First-principles data

Compound; Space group; Case; Theory; Remark; Result; expt.
TiVO4; Pc; -1.5% uniaxial strain along [010]; GGA-PBEsol; -; "longest Ti–X distance (X = first-shell neighbor) 2.117 Å; average transverse strain 0.573 %"; -
trigonal NbWS2Se2; P3m1, no. 156; -; GFN1-xTB (tight binding); -; atomic volume 17.3 Å^3/atom; -
2H-WTe2; P63/mmc; -; GW (G₀W₀@PBE); -; calculated smallest direct gap 1.302 eV; -
CdZnS2; R3m; -1.5% biaxial strain in the (10-10) plane; PET-OMat-S (machine-learned potential); without LO-TO splitting; ω_max(Γ) 319 cm-1; -
MoCrSi2; P21; -0.8% biaxial strain in the (001) plane; GGA-PBEsol; doubtful; net magnetic moment μ 0.05 μB per atom; -
TiSTe; -; ultrathin sheet, under an in-plane biaxial strain of +3%; GGA-PBE; doubtful: the result may owe much to the strain of another method's geometry; calculated band gap 0.00 eV; -
orthorhombic CaPtCdSn; Amm2, no. 38; -; GGA-PBEsol; -; "unit-cell parameter a 7.768 Å; unit-cell parameter b 4.373 Å; lattice parameter c 10.32 Å; mass per unit volume 8.830 g/cc; mean nearest-neighbour distance 2.796 Å; shortest Sn–X distance (X in the first shell) 2.703 Å"; -
monoclinic LuIn3O6; Cm, no. 8; -; LAK; doubtful: it includes the strain energy of another functional's geometry; E_f -2.45 eV/atom; -
NbNiGe2Si2; C2; -; GGA-PBEsol; -; "mass per unit volume 6.749 g/cc; mean nearest-neighbour distance 2.610 Å; unit-cell parameter a 4.756 Å; unit-cell parameter b 8.105 Å; lattice parameter c 5.095 Å; angle between the a and c axes of the conventional cell 117.8 °"; -
trigonal copper aluminum oxide (CuAlO2); P3m1, no. 156; -; SevenNet-0 (machine-learned potential); -; atomic volume 11.3 Å^3/atom; CuAlO2 (R-3m): volume = 10.04 Å³/atom (diffraction)
rhombohedral InSbSe2Te; R3m, no. 160; in the BiSbSe2Te lattice; PBE+D3(BJ); -; "arithmetic mean of the Voigt and Reuss shear moduli 8.68 GPa; polycrystalline Young's modulus (Hill) 23.11 GPa; C11 61.94 GPa; C12 29.32 GPa; C13 12.17 GPa"; -
monoclinic ZrPtNi2Si4; Pm, no. 6; -; SevenNet-l3i5 (machine-learned potential); doubtful: it relaxed to a cell whose proportions differ from the given one's by over 8%; E_f -0.56 eV/atom; -
rhombohedral NiCu5Al2; R-3m, no. 166; -3% equibiaxial strain in (11-20); GGA-PBE; -; electronic density of states near the Fermi level (within about 0.2 eV) 0.307 states/eV per atom; -
Ba2LaCr3O9; C2; -; r²SCAN; -; net magnetic moment μ 0.47 μB per atom; -
hexagonal bismuth tellurochloride (BiTeCl); P63mc, no. 186; +1% equibiaxial strain in (0001); revPBE+D3(BJ); without LO-TO splitting; ω_max(Γ) 201 cm-1; -
La3TiAl2O9; P4/mmm; -; MACE-MPA-0 (machine-learned potential); without LO-TO splitting; ω_max(Γ) 666 cm-1; -
Al3NP2; P3m1; -; PET-MAD-S 1.6 (machine-learned potential); -; frequency of the lowest Γ-point optical mode (negative values denote imaginary frequencies) 103.0 cm-1; -
Ba2SrSn3O9; P4/mmm; -3% biaxial strain in the (001) plane; rigid-ion Morse (force field); -; "total energy per atom referenced to zero strain 26.32 meV/atom; average in-plane normal stress (+ tensile, − compressive) -10.78 GPa"; -
monoclinic Y6ScInN8; P2/m, no. 10; +1% equibiaxial strain in (001); GGA-PBE; -; "longest N–X distance (X = first-shell neighbor) 2.472 Å; strain perpendicular to the (001) plane -0.491 %"; -
hexagonal manganese telluride (MnTe); P63/mmc, no. 194; at 6 gigapascals; GGA-PBEsol; -; "mean Fermi speed 2.452 10⁵ m/s; largest atomic spin magnetic moment 2.843 Bohr magnetons"; MnTe (P63/mmc): ordered moment = 4.62 μB (for Mn, at 2 K, by neutron diffraction, on a single crystal)
layered LiNiO2; R-3m; -0.8% biaxial strain in the (0001) plane; PET-OMat-S (machine-learned potential); -; atomic volume 8.6 Å^3/atom; -
trigonal PbGeSi2O8; P3, no. 143; -; GGA-PBE; -; electron effective mass 0.85 m0; -
C54 titanium disilicide; -; +2% equibiaxial strain in (001); WC; -; electronic density of states near the Fermi level (within about 0.2 eV) 0.352 states/eV per atom; -
Pb3GeSn2; Imm2; -; revTPSS; -; calculated band gap 0.00 eV; -